| Compound | Space group | System | Theory | Remark | Result | expt. |
|---|---|---|---|---|---|---|
| Ni$_{2}$P | #140 | - | DFT-PBEsol | - | calculated band gap 0.0 eV | Ni2P (P-62m): band gap 0 eV (metallic, no gap) |
| Co$_{4}$FeTi | #216 | - | DFT (r2SCAN) | doubtful | volume 12 Å³ per atom | - |
| C24H12B2N4S4 | P-1 | at 1 GPa | r2SCAN+D3(BJ) | - | volume 11 Å³ per atom | C24H12B2N4S4 (P-1) at ambient pressure: volume 12.53 Å³/atom (173 K, diffraction) |
| MoPt2Se5Te | Cm | - | r2SCAN+rVV10 | - | volume 23 Å³ per atom | - |
| V3B4 | Immm | - | PBEsol+DMFT | - | largest lasting moment of a d shell in the paramagnet 0.092 μB; largest instantaneous moment of a d shell 1.763 μB; mass enhancement of the quasiparticles 1.182 | - |
| Cu$_{4}$I$_{3}$Cl | #215 | ε$_{biax}$ = -0.5% in the (001) plane | GFN1-xTB (tight binding) | - | volume 27 Å³ per atom | - |
| CuSnBi | R-3m | at 6 GPa | DFT (LDA) | - | volume 22 Å³ per atom | - |
| AsSb | #225 | - | vdW-DF3-opt1 | doubtful: it includes the strain energy of another functional's geometry | formation energy 0.1 eV per atom | - |
| AlAsO$_{4}$ | #20 | - | SevenNet-l3i5 (machine-learned potential) | - | volume 16 Å³ per atom | AlAsO4 (P3121): volume 13.63 Å³/atom (293 K, diffraction) |
| RuLaBa$_{2}$O$_{6}$ | #148 | under uniaxial strain of +0.8% in the [1$\bar{1}$00] direction | hybrid DFT (HSE06) | - | magnetic moment 0.3 μB per atom | - |
| Hg$_{2}$U | #191 | ε$_{biax}$ = +1.2% in the (0001) plane | DFT-PBEsol | - | density of states within about 0.2 eV of the Fermi level 1.419 states/eV per atom; mean Fermi velocity 1.979 10⁵ m/s; spin polarisation near the Fermi level 62.64 %; largest spin moment on one atom 2.595 μB; energy relative to the unstrained cell 3.578 meV/atom; mean in-plane stress, positive in tension 2.226 GPa | - |
| Pb$_{4}$Cu$_{2}$VZr | #99 | - | SOGGA | - | magnetic moment 0.3 μB per atom | - |
| ZnBaS$_{2}$O$_{8}$ | #147 | - | DFT-PBEsol | - | hole mass (harmonic mean over directions) 1.761 m_e; shear modulus (Hill average) 30.37 GPa; Young's modulus (Hill average) 73.51 GPa; elastic constant C11 81.50 GPa; elastic constant C12 10.46 GPa | - |
| Zn$_{3}$HgCd$_{3}$S$_{7}$ | #160 | - | PET-OMat-S (machine-learned potential) | - | bulk modulus 57 GPa | - |
| ZrMgNa$_{2}$SeS$_{3}$ | #12 | C2/m atomic arrangement with 50% mixed pairs | BEEF-vdW | - | calculated band gap 1.1 eV | - |
| C$_{4}$H$_{9}$PO$_{4}$S | #7 | - | HSE06+D3 | - | calculated smallest direct gap 5.496 eV | - |
| InNaO$_{2}$ | #166 | under uniaxial strain of -2.4% in the [1$\bar{1}$00] direction | hybrid DFT (HSE06) | - | calculated smallest direct gap 3.666 eV; energy relative to the unstrained cell 4.887 meV/atom; uniaxial stress, positive in tension -5.037 GPa | InNaO2 (R-3m): optical gap 3.85 eV (from a Tauc plot, at an unstated temperature, by diffuse reflectance, on a powder) |
| Sb$_{4}$Al$_{3}$P$_{6}$As | #160 | - | MS-PBEl | - | density of states within about 0.4 eV of the Fermi level 0.259 states/eV per atom | - |
| AlCu$_{4}$Y$_{5}$ | #123 | - | PET-OMat-S (machine-learned potential) | - | elastic constant C44 38.96 GPa; Poisson's ratio (Hill average) 0.294; longitudinal speed of sound in a polycrystal 4.423 km/s; transverse speed of sound in a polycrystal 2.389 km/s; elastic Debye temperature 285.7 K | - |
| Cs2ZnClI3 | Immm | - | DFT-PBEsol | without LO-TO splitting | highest zone-center phonon 135 cm⁻¹ | - |
| Sc$_{6}$AsP$_{2}$Sb$_{3}$ | #12 | ε$_{biax}$ = -0.5% in the (010) plane | hybrid DFT (HSE06) | - | calculated band gap 0.0 eV | - |
| ZrLa$_{2}$MgO$_{6}$ | #148 | ε$_{biax}$ = +0.5% in the (0001) plane | DFT-PBEsol | - | hole mass (harmonic mean over directions) 1.105 m_e; median energy of the optical transitions 8.034 eV; energy relative to the unstrained cell 0.593 meV/atom; mean in-plane stress, positive in tension 1.723 GPa | - |
| CdS | P42/mnm | - | DD-r2SCANH | - | calculated smallest direct gap 2.729 eV | CdS (wurtzite, P63mc): band gap 2.5 eV (bulk) |
| Sn$_{2}$Rh$_{3}$CoSc$_{2}$ | #69 | - | DFT-PBEsol | - | volume 16 Å³ per atom | - |
| CuAuSrGe$_{2}$ | #119 | - | MACE-MPA-0 (machine-learned potential) | without LO-TO splitting | highest zone-center phonon 194 cm⁻¹ | - |
| C$_{6}$H$_{12}$N$_{2}$O$_{8}$ | #2 | - | rVV10 | doubtful | hole mass (harmonic mean over directions) 3.121 m_e | - |
| AuCrTe2 | Cm | - | N12 | not the ground state | magnetic moment 0.0 μB per atom | - |
| FeAcLiH$_{6}$ | #156 | under uniaxial strain of -1.5% in the [0001] direction | SevenNet-0 (machine-learned potential) | - | volume 10 Å³ per atom | - |
| SnCoIn$_{2}$ | #194 | - | DFT-PBEsol | doubtful | magnetic moment 0.2 μB per atom | - |
| SnMg$_{6}$O$_{8}$ | #225 | +1.5% (001) biaxial strain, out-of-plane dimension fixed | r2SCAN0 | - | calculated smallest direct gap 6.575 eV | - |
| TaScO$_{4}$ | #65 | under uniaxial strain of +2% in the [010] direction | DFT-PBEsol | - | longest distance from Sc to its first shell of neighbours 2.198 Å; mean transverse strain -0.227 % | - |
| GaIn$_{5}$As$_{2}$Sb$_{4}$ | #6 | under uniaxial strain of +1% in the [010] direction | DFT (r2SCAN) | - | lattice constant a 7.104 Å; lattice constant b 4.124 Å; lattice constant c 10.60 Å; density 6.851 g/cm³; mean distance to the nearest neighbour 2.884 Å; shortest distance from Sb to its first shell of neighbours 2.971 Å | - |